Calculations on La5As4Sb [Immm] with PET-OMat-S (machine-learned potential) yield a mean atomic volume of 30.8 A^3/atom.
Calculations on TbCuC₂ [Amm2, #38] with r2SCAN meta-GGA yield a heat of formation of -0.18 eV atom⁻¹.
When C16H11ClO (P1) is measured, the volume is 10.22 Å³/atom (100 K, diffraction). Calculations on C₁₆H₁₁ClO [P1, #1] with PET-OMat-S+D3(BJ) (machine-learned potential) yield a mean atomic volume of 9.9 A^3/atom.
With r²SCAN-L, we obtain for CoAg [R-3m] (+1.6% biaxial strain in the (0001) plane) a magnetic moment per atom of 0.87 μ_B/atom.
Calculations on Cd₆Ni [R3̄, #148] with PBEsol+SOC yield a calculated electronic band gap of 0.00 eV.
Measurements on Pt (Fm-3m) find a volume of 15.09 Å³/atom (diffraction). With DFT (PBEsol), we obtain for platinum (Pt) [Fm3̄m, #225] a mean atomic volume of 15.0 A^3/atom.
Calculations on CuZnAs [P6₃mc, #186] (-3% biaxial strain parallel to (112̄0)) with r2SCAN meta-GGA yield a calculated electronic band gap of 0.00 eV.
With DFT-LDA, we obtain for In₅Sn₃ [P4/mmm, #123] (remark: doubtful) an average DOS within approximately ±0.2 eV of the Fermi level of 0.418 states/eV per atom.
Calculations on Na₂LiWO₃Br₃ [R3, #146] with DFT (PBEsol) yield a heat of formation of -1.74 eV atom⁻¹.
With optB88-vdW, we obtain for C₄H₄O₂ [P1̄, #2] (remark: doubtful) an electron effective mass m* of 3.88 m_e.
Calculations on boron monoselenide (BSe) [R3̄m, #166] (P = 2 GPa) with HSE06+D3 yield an electron effective mass m* of 0.32 m_e.
With HSE06+D3, we obtain for GaBiS [C2/m, #12] (+1% biaxial strain parallel to (100)) a mean atomic volume of 28.1 A^3/atom.
With r2SCAN meta-GGA, we obtain for InNi₄ [Immm, #71] (AFM stacking of FM (110) layers) a theoretical density of 9.402 g/cc and a mean NN distance of 2.444 angstrom.
Calculations on pyrite-type platinic oxide (-2.4% biaxial strain parallel to (111)) with r2SCAN meta-GGA yield a mean atomic volume of 9.7 A^3/atom.
With DFT (PBEsol), we obtain for SrLaCu2Ge12 [I4/mmm] (+0.5% biaxial strain in the (100) plane) a mean atomic volume of 20.1 A^3/atom.
Calculations on HfZr₃SiO₁₀ [R3m, #160] with r2SCAN meta-GGA (remark: doubtful) yield an electron effective mass m* of 1.82 m_e.
With BLYP, we obtain for Co2Ga2Ge [P-3m1] (+1% biaxial strain in the (0001) plane) an average DOS within approximately ±0.2 eV of the Fermi level of 0.676 states/eV per atom.
Calculations on RuO2 [P42/mnm] with DFT (PBEsol) yield a second-order elastic constant C33 of 579.5 GPa, a second-order elastic constant C44 of 115.6 GPa and a Hill-averaged Poisson ratio of 0.347.
With TASK, we obtain for RbInBiH [P3m1, #156] a calculated electronic band gap of 0.70 eV.
Calculations on Nb₃Mo₃PbGe [R3, #146] with HSEsol+SOC yield a calculated electronic band gap of 0.00 eV.
Experiment gives GeS2 (I-42d) at ambient pressure a volume of 22.88 Å³/atom (diffraction). Calculations on germanium disulphide (GeS₂) [P4₂/nmc, #137] (P = 2 GPa) with rVV10 yield a mean atomic volume of 21.5 A^3/atom.
Calculations on Cd4SiGe3N8 [P-4] with PET-OMAD-S (machine-learned potential) yield a second-order elastic constant C44 of 101.0 GPa, a Hill-averaged Poisson ratio of 0.306, a speed of sound (longitudinal, polycrystalline) of 6.207 km s⁻¹, a transverse acoustic velocity vT in polycrystalline form of 3.282 km s⁻¹ and an elastic-constant Debye temperature TD of 468.4 K.
With SevenNet-l3i5 (machine-learned potential), we obtain for La₆FeCoSn₂ [I4mm, #107] (uniaxial strain ∥ [100]: -3%) (remark: doubtful) an E_strain of 3.143 meV per atom and a stress along the uniaxial loading direction (positive for tension) of -1.112 GPa.
Calculations on Na2InGaTe4 [I-42m] with HSE06 hybrid DFT yield a calculated electronic band gap of 1.23 eV.